PET-OMat-S (machine-learned potential) gives strontium hexaboride (space group Pm-3m, #221) a Voigt–Reuss–Hill shear modulus of 114.8 GPa, a polycrystalline Young's modulus (Hill) of 274.1 GPa, a second-order elastic constant C11 of 420.1 GPa, a second-order elastic constant C12 of 13.68 GPa, a second-order elastic constant C44 of 76.81 GPa and a νH of 0.194.
PET-OMAD-S (machine-learned potential) gives Cu12Zn3Sn (space group P4/mmm, #123) a Voigt–Reuss–Hill shear modulus of 45.43 GPa, a polycrystalline Young's modulus (Hill) of 122.3 GPa, a second-order elastic constant C11 of 167.2 GPa, a second-order elastic constant C12 of 108.8 GPa, a second-order elastic constant C13 of 119.5 GPa and a second-order elastic constant C33 of 160.3 GPa.
r2SCAN gives AgFeI4 (space group C2, #5) a maximum site-projected spin moment of 3.649 μ_B.
B3PW91 gives Ga5P2As3 (space group I-4m2, #119) a calculated minimum direct band gap of 2.042 eV. Experimentally, GaAs0.6P0.4 (alloy, F-43m) has a band gap of 1.91 eV (300 K).
r2SCAN gives Pt2In (space group P6_3/mmc, #194) a lattice parameter a of 4.548 Å, a length of lattice vector c of 5.664 Å, a theoretical density of 16.53 g cm⁻³, an average distance from each atom to its closest neighbor of 2.694 Å, a minimum first-shell coordination distance d_min of Pt of 2.626 Å and a d_max from Pt to its first coordination shell of 2.983 Å.
LDA gives VFeIrNi (space group Pmmm, #47) (-0.5% (001) biaxial strain) (remark: doubtful) a total magnetic moment per atom of 0.4 μ_B/atom.
r2SCAN gives Co3PtNi2 (space group I4_1/amd, #141) (remark: doubtful: it includes the strain energy of another functional's geometry) a formation energy per atom of -0.1 eV per atom.
HSE06 predicts that MgCd2Hg2Se5 (space group Imm2, #44) has a theoretical density of 6.058 g cm⁻³ and an average distance from each atom to its closest neighbor of 2.640 Å.